Compound  Symmetry  System  observed  Theory  Remark  Result
B2 MgPd  -  -  -  DFT-PBE  -  calculated bandgap 0.00 eV
zinc-blende ZnSe  F-43m  -  volume 22.76 Å³/atom (diffraction)  LAK  -  volume per atom 23.8 Å³/atom
A15 Cr3Si  -  -  -  PET-OMAD-S (machine-learned potential)  -  incompressibility 244 GPa
TiTa3  Cmmm  -  -  EAM (force field)  -  volume per atom 18.0 Å³/atom
RbLaS2  R-3m  on the lattice of KLaS2  -  DFT (LDA)  doubtful  harmonic average of the effective mass of holes over crystal directions 0.681 m_e
ordered Ga0.5Al0.5N  R3m  -  -  rSCAN  -  calculated direct gap Eg,dir 3.069 eV
Sr2ZnN2  I4/mmm  on the lattice of Ca2ZnN2  -  GLLB-SC  -  calculated direct gap Eg,dir 2.187 eV
TaSi2  P6222  on the lattice of CrSi2  -  DFT-PBE  -  electronic DOS in a window of about ±0.2 eV centered on the Fermi energy 0.354 states/eV per atom
D022 TiAl3  -  +0.8% uniaxial strain along [001]  -  DFT-PBEsol  -  mean ε_trans -0.119 %
zinc-blende AlAs  -  -  volume 22.67 Å³/atom (diffraction)  DFT-PBE  -  volume per atom 23.5 Å³/atom
Ru2CuAl  I-4m2  on the lattice of Ag2CuAl  -  DFT (LDA)  -  electronic DOS in a window of about ±0.2 eV centered on the Fermi energy 1.010 states/eV per atom; average band velocity magnitude at EF 2.347 10⁵ m/s
MgAgAs-type HfNiSn  -  -  -  DFT-PBEsol  -  incompressibility 141 GPa
alpha-MoB2  -  -  bulk modulus 317 GPa (powder, synchrotron XRD in a diamond anvil cell to 32.1 GPa)  DFT-PBEsol  -  incompressibility 321 GPa
BeMgZnTe3  P3m1  -  -  DFT-PBEsol  -  lowest zone-center optical phonon frequency (negative if imaginary) 35.56 cm⁻¹; orientationally averaged electronic relative permittivity εr,∞ 7.382; isotropically averaged linear thermal expansion coefficient (TEC) at 300 K 6.534 ppm/K; linear thermal expansivity normal to the c-axis at 300 K 8.248 ppm/K; c-axis coefficient of thermal expansion (CTE) at 300 K 3.106 ppm/K; overall Grueneisen parameter (T = 300 K) 0.662
TaMo  Pm-3m  on the lattice of WMo  -  EAM (force field)  -  vL (polycrystal) 5.198 km/s; shear sound speed (polycrystalline) 2.572 km/s; Debye temperature from elastic wave velocities 341.8 K
hexagonal close-packed Zn  -  -  -  DFT-PBE  doubtful  electronic DOS in a window of about ±0.2 eV centered on the Fermi energy 0.200 states/eV per atom
AgCu2Ge  Fm-3m  -  -  PET-OMat-S (machine-learned potential)  -  lowest zone-center optical phonon frequency (negative if imaginary) 119.4 cm⁻¹
ordered Mg0.5Zn0.5Se  P3m1  -0.5% biaxial strain in the (0001) plane  -  DFT-PBEsol  -  strain component in the direction normal to (0001) 0.386 %
Cu  Fm-3m  -  shear modulus 45 GPa (fcc), Young's modulus 129.8 GPa (298 K, OFHC grade), C11 170 GPa (fcc, single crystal, 298 K), C12 123.9 GPa (single crystal, 298 K)  DFT-PBEsol  -  electronic DOS in a window of about ±0.2 eV centered on the Fermi energy 0.296 states/eV per atom; average band velocity magnitude at EF 10.99 10⁵ m/s; Hill-averaged shear modulus GH 58.80 GPa; modulus of elasticity (Hill average) 157.7 GPa; elastic stiffness c11 205.4 GPa; elastic stiffness c12 145.4 GPa
hexagonal diamond Si  -  -  Si (Fd-3m): transverse speed of sound 5.35 km/s (298 K, isotropic average from elastic moduli); Si (diamond, Fd-3m): Debye temperature 640 K (300 K)  PET-OMAD-S (machine-learned potential)  -  shear sound speed (polycrystalline) 4.625 km/s; Debye temperature from elastic wave velocities 563.3 K
ordered InP0.75Sb0.25  I-42m  -  -  DFT-PBEsol  -  volume per atom 27.5 Å³/atom
D022 NbAl3  I4/mmm  -2% uniaxial strain along [110]  -  PET-MAD-S 1.6 (machine-learned potential)  -  volume per atom 15.5 Å³/atom
Nb2CS MAX phase  -  -  -  PET-OMat-S (machine-learned potential)  -  formation energy -0.82 eV atom⁻¹
WTiN  R3m  on the lattice of WMoN  -  WC  -  electronic DOS in a window of about ±0.2 eV centered on the Fermi energy 0.724 states/eV per atom; average band velocity magnitude at EF 3.269 10⁵ m/s